Crystal & Symmetry & Case & Functional & Atomic volume [Å3/atom] & observed \\
\hline
AlGa4BN6 & P3m1 & - & PET-OMat-S (machine-learned potential) & 11 & - \\
SrZn2Sn2 & P21/m & - & r2SCAN+SOC & 24 & - \\
BaCa3O4 & Cmmm & - & SevenNet-0 (machine-learned potential) & 16 & - \\
γ-gallium selenide & R3m & at 1.5 GPa & r2SCAN+D3(BJ) & 23 & GaSe (P63/mmc) at ambient pressure: volume 24.13 Å³/atom (diffraction) \\
In4S2SeTe3 & Imm2 & - & r²SCAN & 27 & - \\
NiCoCaSi2 & I-4m2 & - & GGA-PBEsol & 15 & - \\
Pd12WMg3 & P4/mmm & at 12 GPa & EAM (force field) & 15 & - \\
L12 PdCu3 & Pm-3m & - & GGA-PBEsol & 12 & volume 12.56 Å³/atom (diffraction) \\
InGa5P4Sb2 & P3m1 & - & optB88-vdW & 25 & - \\
PbAlFe & I4mm & - & MS1 & 18 & - \\
Al5GaP4As2 & Cm & - & LDA & 21 & - \\
Pd3Co & R-3m & at 15 GPa & MEAM (force field) & 13 & - \\
Au5Ag4Sn & P3m1 & - & GGA-PBEsol & 20 & - \\
Pd2Au5AgHg & P-1 & P-1 order with 100% unlike pairs & PET-MAD-S 1.6 (machine-learned potential) & 17 & - \\
Ni3Fe4 & I4/mmm & - & GGA-PBEsol & 11 & - \\
AlAuTi & P63/mmc & -0.75% biaxial strain in the (10-10) plane & r²SCAN & 16 & - \\
Cu2Y2Se & P-6m2 & - & HSE06 & 22 & - \\
Hf2TeSeH2Br2 & Pm & - & r2SCAN+D3(BJ) & 20 & - \\
SnPd3 & Fm-3m & - & SCAN & 16 & SnPd3 (Pm-3m): volume 15.61 Å³/atom (diffraction) \\
Mg2AuInS4 & I-42m & +3% biaxial strain in the (001) plane & HSE06 & 24 & - \\
InAl2GaAs2Bi2 & Cm & - & r²SCAN & 29 & - \\
carbon diselenide (CSe2) & P42/mnm & - & rVV10 & 30 & - \\
Hg2Zn2SSe3 & R3m & - & PET-MAD-S 1.6 (machine-learned potential) & 25 & - \\
PbMg2O4 & C2/m & - & r²SCAN & 12 & - \\